Simulation summary

We ran HSE03 on Zr2AlC (space group R3m) and found that its theoretical VBM–CBM gap is 0.00 eV.
We ran DFT-r2SCAN on PbWO4 (lead tungsten oxide) (space group No. 63) and found that its volume is 13.9 Å3/atom. As measured, PbWO4 (I41/a) has a volume of 14.91 Å³/atom (1 K, diffraction).
We ran PET-MAD-S 1.6 (machine-learned potential) on Pb2CdS2Se (space group P3m1) and found that its volume is 25.3 Å3/atom.
When CuTa2Sb3 (copper tantalum antimonide) (space group No. 115) (with the lattice vectors of CuZr2Sb3) is calculated with DFT-r2SCAN (remark: without LO-TO splitting), the ω_max(Γ) is 154 cm^-1.
When As3Fe4PTe4 (space group No. 1) is calculated with MACE-MPA-0 (machine-learned potential), the compression modulus is 70 GPa.
When LaPt2Mg2 (space group P4/mmm) is calculated with DFT-PBEsol, the volume is 20.8 Å3/atom.
We ran DFT-r2SCAN on MgS2 (magnesium sulfide) (space group No. 205) (+2% biaxial strain parallel to (001)) and found that its volume is 19.4 Å3/atom.
We ran DFT-HSE06 on C3SeZn3 (space group No. 187) and found that its volume is 13.2 Å3/atom.
When In4Te3 (indium telluride) (space group No. 166) is calculated with DFT-PBEsol, the theoretical density is 6.770 g/cm³, the average nearest-neighbor distance ⟨dNN⟩ is 3.049 Å, the lattice constant a is 4.299 Å, the cell parameter along the c axis is 38.72 Å and the avg. 1NN shell distance (In site) is 3.083 Å.
When C3Ca3Se (space group No. 187) (-1.5% uniaxial strain parallel to [0001]) is calculated with SG4 (remark: without LO-TO splitting), the ω_max(Γ) is 1732 cm^-1.
We ran HISS on 8H-SZn (-1.2% biaxial strain parallel to (10-10)) and found that its volume is 19.3 Å3/atom. Measurements on unstrained SZn (8-layer polytype, P63mc) find a volume of 19.71 Å³/atom (diffraction).
We ran vdW-DF-C09 on antiperovskite Mn3ZnN (space group Pm-3m) and found that its magnetic moment is 1.62 μB/atom.
When Cl4F2Rb2Si (space group No. 12) is calculated with AM05, the ΔHf is -2.28 eV atom⁻¹.
We ran EAM (force field) on the Zr-Ti-Au compound ZrTiAu (space group No. 107) (remark: doubtful: it relaxed to a cell whose proportions differ from the given one's by over 8%) and found that its modulus of rigidity (Hill average) is 25.33 GPa, its Hill Young's modulus EH is 70.79 GPa, its stiffness matrix element C11 is 162.6 GPa, its stiffness matrix element C12 is 79.46 GPa, its stiffness matrix element C13 is 107.8 GPa and its stiffness matrix element C33 is 121.2 GPa.
We ran DFT (LDA) on TiNi4Al5 (space group P4/mmm) and found that its ΔHf is -0.66 eV atom⁻¹.
When ordered Si0.25Ge0.75 (space group No. 160) is calculated with DFT-r2SCAN, the volume is 22.1 Å3/atom.
We ran DFT-r2SCAN on Hg3K3Rb3SeTe2 (space group No. 44) (at 3 GPa) and found that its min. optical phonon freq. at Γ (imag. as negative) is 13.49 cm^-1, its mean electronic dielectric constant ε∞ is 6.192 and its orientationally averaged refractive index in the long-wavelength limit is 2.488.
We ran r2SCAN-L on ordered Mg0.25Hg0.25Zn0.5Te (space group No. 160) and found that its mh* (harmonic average over directions) is 0.253 m0.
When FLaS (space group No. 166) is calculated with DFT-r2SCAN, the min. optical phonon freq. at Γ (imag. as negative) is 22.12 cm^-1, the orientation-averaged phonon thermal conductivity at 300 K is 4.204 W/m-K, the 300 K lattice thermal conductivity (LTC) transverse to the c axis is 4.600 W/m-K, the lattice thermal conductivity κL along c at 300 K is 3.413 W/m-K and the mean phonon thermal conductivity κph at 300 K, excluding phonon-isotope scattering is 4.207 W/m-K.
When HfNbC2 (hafnium niobium carbide) (space group No. 160) is calculated with DFT-PBEsol, the ΘD (elastic) is 527.1 K.
We ran PBEsol+DMFT on O1-NiO2 and found that its largest lasting magnetic moment of any d shell in the paramagnetic regime is 0.000 Bohr magnetons and its maximum instantaneous local moment of a d shell is 1.198 Bohr magnetons.
When AgGaO5S (space group No. 15) is calculated with DFT-r2SCAN, the min. optical phonon freq. at Γ (imag. as negative) is 40.61 cm^-1, the mean electronic dielectric constant ε∞ is 3.340 and the orientationally averaged refractive index in the long-wavelength limit is 1.827.
We ran DFT-HSE06 on CaY2InN (calcium yttrium indium nitride) (space group No. 123) and found that its volume is 22.6 Å3/atom.
When 1T-SnSe2 (space group P-3m1) is calculated with DFT (LDA), the theoretical smallest valence-to-conduction band gap at the same k-point is 0.693 eV. Measurements on it find a smallest direct gap of 1.97 eV (CdI2 type, single crystal, 77 K, allowed direct transitions, optical absorption edge).
When ILaN2Th (space group No. 11) (at 1 GPa) is calculated with DFT-r2SCAN (remark: without LO-TO splitting), the ω_max(Γ) is 605 cm^-1.
We ran DFT-PBEsol on ordered YSb0.2P0.8 (space group No. 71) (+2.25% shear deformation between [010] and [001]) and found that its min. optical phonon freq. at Γ (imag. as negative) is 71.94 cm^-1.
When the V-W compound VW (space group No. 67) is calculated with DFT-PBEsol, the aggregate shear-wave velocity VS is 2.847 km/s and the ΘD (elastic) is 389.9 K.
We ran evGW0@r2SCAN on NaBr3 (space group P-1) and found that its theoretical smallest valence-to-conduction band gap at the same k-point is 4.696 eV.
When the Zn-In compound ZnIn2 (space group No. 65) is calculated with DFT-r2SCAN, the DOS within ~0.2 eV of EF is 0.392 states/eV per atom, the isotropically averaged Drude plasma energy is 10.47 eV and the ρ × λ (directional average) is 7.040 10⁻¹⁶ Ω m².
We ran r2SCAN-L on V2NiSi2 (space group P4/mbm) and found that its DOS within ~0.2 eV of EF is 0.897 states/eV per atom.
We ran SOGGA on Sc2B (space group R-3m) (on the lattice of Y2B) and found that its min. optical phonon freq. at Γ (imag. as negative) is 192.0 cm^-1.
When ordered Pb2CdS1.5Se1.5 (space group No. 12) (+1.5% uniaxial strain parallel to [010]) is calculated with M06-HF, the theoretical smallest valence-to-conduction band gap at the same k-point is 5.838 eV.